crystal; symmetry; case; theory; remark; result; observed
ordered W0.25Mo0.75S0.25Se1.75; P3m1, no. 156; -; r2SCAN+D3(BJ); -; lowest optical phonon at the zone centre (negative if imaginary) 17.50 cm⁻¹; -
D022 VPt3; I4/mmm, no. 139; biaxially strained by +2% in the (100) plane; r2SCAN; -; volume 15.0 Å³ per atom; unstrained VPt3 (I4/mmm): volume = 14.36 Å³/atom (diffraction)
RuIr4; R-3m, no. 166; -; PBEsol; -; volume 13.9 Å³ per atom; -
TaPt4; I4/m; -; HSEsol+SOC; -; theoretical band gap 0.00 eV; -
MnPd3O6; Cmmm, no. 65; -; mBEEF; -; theoretical band gap 0.00 eV; -
CaRh3SnGe; P-6m2; -; HSE06; doubtful; density of states within about 0.2 eV of the Fermi level 0.324 states/eV per atom; -
ordered Mg0.25Cd0.75S0.75Se0.25; Pm, no. 6; -; PET-MAD-S 1.6 (machine-learned potential); -; bulk modulus 57 GPa; -
ZrSnPtS6; P3m1, no. 156; +2.25% shear deformation between [11-20] and [1-100]; PET-MAD-S 1.6+D3(BJ) (machine-learned potential); without LO-TO splitting; highest zone-center phonon 370 cm⁻¹; -
GaAl3N3P; P3m1, no. 156; -; r2SCAN+rVV10; -; "density 3.491 g/cm³; mean distance to the nearest neighbour 1.948 Å; lattice constant a 3.035 Å; lattice constant c 13.34 Å; mean distance from the P site to its 7 nearest neighbours 2.947 Å"; -
Cu2SiO4; I-42d; -; HSE06; doubtful; theoretical band gap 2.50 eV; -
Pd5Pb7; I4mm; -; HSE03; -; density of states within about 0.4 eV of the Fermi level 0.399 states/eV per atom; -
CaLuSe2; R-3m; -; rVV10; -; volume 24.5 Å³ per atom; -